Simulation summary

Within DFT-PBEsol, hcp Ru (P63/mmc) (remark: doubtful) is found to have a Fermi-surface average of vF of 6.574 10⁵ m/s. Ta2WCN2 (#6) (biaxial ε∥ = -1.2%, (010) plane) was studied in DFT (LDA), where its density of states within about 0.2 eV of the Fermi energy equals 0.141 states/eV per atom. L10 NiCu (+1% [110] uniaxial strain, lateral dimensions fixed) was studied in DFT-PBEsol, where its Fermi-surface average of vF equals 2.787 10⁵ m/s, its energy relative to the unstrained structure equals 0.833 meV per atom and its uniaxial stress (tension positive) equals 2.395 GPa. TiTaNb5N7 (#107) was studied in PET-OMat-S (machine-learned potential), where its elastic stiffness constant C44 equals 59.00 GPa, its Poisson's ratio (Hill) equals 0.330, its longitudinal wave velocity of the polycrystalline aggregate equals 7.154 km s⁻¹, its isotropic aggregate VS equals 3.607 km s⁻¹ and its elastic Debye temperature θD equals 544.3 K. SrAl2TiO6 (#121) was studied in DFT-PBE (remark: doubtful: it includes the strain energy of another functional's geometry), where its formation enthalpy equals -2.8 eV/atom. Hf2AuCuSi4 (P-4m2) (+0.8% biaxial strain in the (110) plane) was studied in DFT-PBEsol, where its V/N equals 16 Å³ per atom. Within PBE+D3(BJ), ZrSSe (#164) (remark: doubtful: differences from other cells or methods may come from unequal k-meshes, smearings or other settings) is found to have an isotropic shear modulus μ (Hill approximation) of 25.66 GPa, an E_VRH of 62.35 GPa, an elastic stiffness constant C11 of 113.9 GPa, an elastic stiffness constant C12 of 20.66 GPa, an elastic stiffness constant C13 of 10.71 GPa and an elastic stiffness constant C33 of 47.59 GPa. Ba2ZrSnO6 (P4/mmm) was studied in TASK, where its theoretical VBM–CBM gap equals 3.7 eV. Measurements on BaZr0.5Sn0.5O3 (alloy, Pm-3m) find a band gap of 4.2 eV (UV-vis diffuse reflectance at room temperature). SnF4 (#139) (+1.6% biaxial (001) strain at constant perpendicular cell length) was studied in PET-OMAD-S+D3(BJ) (machine-learned potential), where its energy relative to the unstrained structure equals 5.663 meV per atom and its average of the two in-plane principal stresses (tension taken as positive) equals 4.109 GPa. Within DFT-PBEsol, CaCd3Zn2S6 (#156) is found to have a V/N of 24 Å³ per atom. MgZn2Se3 (#44) (+1.5% [001] uniaxial strain) was studied in DFT-r2SCAN, where its cell parameter a equals 4.041 Å, its unit-cell edge length b equals 12.14 Å, its lattice parameter c equals 5.855 Å, its theoretical density equals 4.531 g/cm^3, its average nearest-neighbor distance ⟨dNN⟩ equals 2.474 Å and its minimum first-shell coordination distance d_min of Se equals 2.459 Å. PtCu (P4mm) (-1.5% uniaxial strain along [100]) was studied in DFT (LDA), where its V/N equals 13 Å³ per atom. LiOH (#129) (+1.5% [100] uniaxial strain, lateral dimensions fixed) was studied in HSE06@PBE, where its theoretical direct gap Eg,dir equals 6.081 eV. MgGe2TiO5 (#156) (at 0.5 GPa) was studied in rVV10, where its V/N equals 14 Å³ per atom. Within SevenNet-0 (machine-learned potential), TiTaC2 (#123) is found to have a formation enthalpy of -0.8 eV/atom. GaAl2As3 (I-4m2) was studied in GFN1-xTB (tight binding), where its compression modulus equals 63 GPa.